{"formula": "TbCoSi2", "sg": "Cmcm", "xc": "DFT-PBE", "formation energy per atom [eV per atom]": -0.79}
{"formula": "rhombohedral Gd2SiO", "sg": "R-3m, rhombohedral", "xc": "DFT-r2SCAN", "formation energy per atom [eV per atom]": -1.70}
{"formula": "orthorhombic Rb5I4Br", "sg": "Amm2, orthorhombic", "xc": "DFT-r2SCAN", "formation energy per atom [eV per atom]": -1.74}
{"formula": "monoclinic ThTeCl2", "sg": "C2/m, monoclinic", "xc": "r²SCAN+rVV10", "formation energy per atom [eV per atom]": -2.09}
{"formula": "orthorhombic LiMnVO4", "sg": "Cmcm, orthorhombic", "xc": "DFT-PBE", "formation energy per atom [eV per atom]": -2.13}
{"formula": "rhombohedral Ba2AgO2Cl", "sg": "R-3m, rhombohedral", "xc": "r²SCAN+rVV10", "formation energy per atom [eV per atom]": -2.28}
{"formula": "orthorhombic NbNi2Rh", "sg": "Pmmn, orthorhombic", "xc": "DFT-r2SCAN", "formation energy per atom [eV per atom]": -0.38}
{"formula": "CuMn(CO3)2", "sg": "P-1", "xc": "r²SCAN+U", "formation energy per atom [eV per atom]": -1.54}
{"formula": "tetragonal MnMoO4", "sg": "I41/a, tetragonal", "experiment": "MnMoO4 (C2/m): formation enthalpy -1192 kJ/mol (298 K)", "xc": "r²SCAN+U", "formation energy per atom [eV per atom]": -2.03}
{"formula": "orthorhombic SrHgCdF6", "sg": "Imm2, orthorhombic", "xc": "r²SCAN+rVV10", "formation energy per atom [eV per atom]": -2.81}
{"formula": "orthorhombic Zr2Cu", "sg": "Cmce, orthorhombic", "experiment": "Zr2Cu (I4/mmm): formation enthalpy -32.85 kJ/mol (high-temperature calorimetry)", "xc": "DFT-r2SCAN", "formation energy per atom [eV per atom]": 0.07}
{"formula": "Nb5BC4", "sg": "Cmcm", "xc": "DFT-r2SCAN", "formation energy per atom [eV per atom]": -0.69}